LDA predicts that Ta4Nb2C3 (P3m1, trigonal) has a heat of formation of -0.62 eV per atom.
GGA-PBEsol predicts that Al4NP2Sb (P-4m2) (-1.6% biaxial strain in the (110) plane) has an atomic volume of 18.6 Å³/atom.
rVV10 predicts that Re2SSeTe2 (P3m1, trigonal) has an elastic stiffness constant C33 of 54.36 GPa, an elastic stiffness constant C44 of 15.09 GPa, a largest on-site spin moment of 0.162 Bohr magnetons and an isotropic Poisson ratio (VRH) of 0.373.
PET-OMat-S (machine-learned potential) predicts that Ru2AlGa (P4/mmm) has a wavenumber of the lowest-lying optical phonon at the Brillouin zone centre (negative if imaginary) of 71.61 cm⁻¹.
GGA-PBEsol predicts that CdZn3GeO6 (R3m) has an atomic volume of 11.8 Å³/atom.
PBEsol+DMFT predicts that Ta2WRu (Fm-3m, cubic) has a largest screened d-shell local moment in the paramagnetic phase of 0.077 Bohr magnetons, a largest equal-time local magnetic moment of any d shell of 1.506 Bohr magnetons and a quasiparticle mass renormalization of 1.035.
r²SCAN gives ScTaN2O (Pmc21, orthorhombic) a wavenumber of the lowest-lying optical phonon at the Brillouin zone centre (negative if imaginary) of 101.5 cm⁻¹, a mean electronic dielectric constant ε∞ of 7.888 and a static refractive index n(0) averaged over directions of 2.808.
LDA predicts that Heusler TiRu2Ga (remark: without LO-TO splitting) has a highest Γ-point phonon frequency of 225 cm⁻¹.
LDA predicts that Cd2Sb2O7 (C2/m, monoclinic) (remark: doubtful: it relaxed to a cell whose proportions differ from the given one's by over 8%) has an atomic volume of 14.9 Å³/atom.
GGA-PBEsol gives gahnite (ZnAl2O4) (-2.25% uniaxial strain along [111], other dimensions held) (remark: without LO-TO splitting) a highest Γ-point phonon frequency of 774 cm⁻¹. Experimentally, unstrained ZnAl2O4 (Fd-3m) has a highest zone-centre phonon of 758 cm⁻¹ (single crystal, Raman).
r²SCAN predicts that SrRu2P2 (I4/mmm, tetragonal) has an atomic volume of 18.4 Å³/atom.
LAK predicts that Mn5Al (P4/mmm, tetragonal) (remark: doubtful: it includes the strain energy of another functional's geometry) has a heat of formation of 0.19 eV per atom.
HSE06 predicts that Pb3GeS3Se (Pmmm, orthorhombic) has an atomic volume of 25.6 Å³/atom.
r²SCAN+rVV10 gives Y4Ru3In (P4/mmm) (on the lattice of Sc4Ru3In) a DOS within ~0.2 eV of EF of 0.489 states/eV per atom.
AM05 gives Ba2LiO2Br (R-3m, rhombohedral) a mean electronic dielectric constant ε∞ of 3.354, a static refractive index n(0) averaged over directions of 1.831 and an optical birefringence (extraordinary minus ordinary) of -0.144.
PBEsol+DMFT gives SbRh3 (Pm-3m) a largest screened d-shell local moment in the paramagnetic phase of 0.050 Bohr magnetons, a largest equal-time local magnetic moment of any d shell of 1.226 Bohr magnetons and a quasiparticle mass renormalization of 1.166.
HSE06 predicts that B2 CoHf has a magnetic moment of 0.50 Bohr magnetons per atom.
RPA@r²SCAN predicts that TaIrPdNi (I-4m2) has a heat of formation of -0.46 eV per atom.
PET-OMat-S (machine-learned potential) predicts that In3GaAsP3 (R3m, rhombohedral) has a heat of formation of -0.24 eV per atom.
HSE06 predicts that Ti2V2Ru (R-3m, rhombohedral) has an atomic volume of 14.3 Å³/atom.
GGA-PBEsol predicts that BaPt2Cd (R-3m) has a DOS within ~0.2 eV of EF of 0.450 states/eV per atom, a Fermi-surface average of vF of 6.591 10⁵ m/s, a Hill shear modulus of 26.98 GPa, an E_Hill of 70.60 GPa, an elastic stiffness constant C11 of 156.2 GPa and an elastic stiffness constant C12 of 65.27 GPa.
r²SCAN gives Zr2P2O (C2/m, monoclinic) (-1% biaxial strain in the (100) plane) an a-axis length of 11.59 Å, a cell parameter along the b axis of 5.183 Å, a c-axis lattice parameter of 7.038 Å, a crystal density of 4.633 g/cm^3, an average nearest-neighbor distance ⟨dNN⟩ of 2.274 Å and a min. O–1NN distance of 2.047 Å.
AM05 predicts that ZrTaFeAl3 (R3m, rhombohedral) has an atomic volume of 15.4 Å³/atom.
PET-OMat-S (machine-learned potential) gives Zn4InGaO7 (P63/mmc, hexagonal) (+3% uniaxial strain along [1-100]) a total energy per atom referenced to zero strain of 4.697 meV atom⁻¹ and a stress along the uniaxial loading direction (positive for tension) of 4.120 GPa.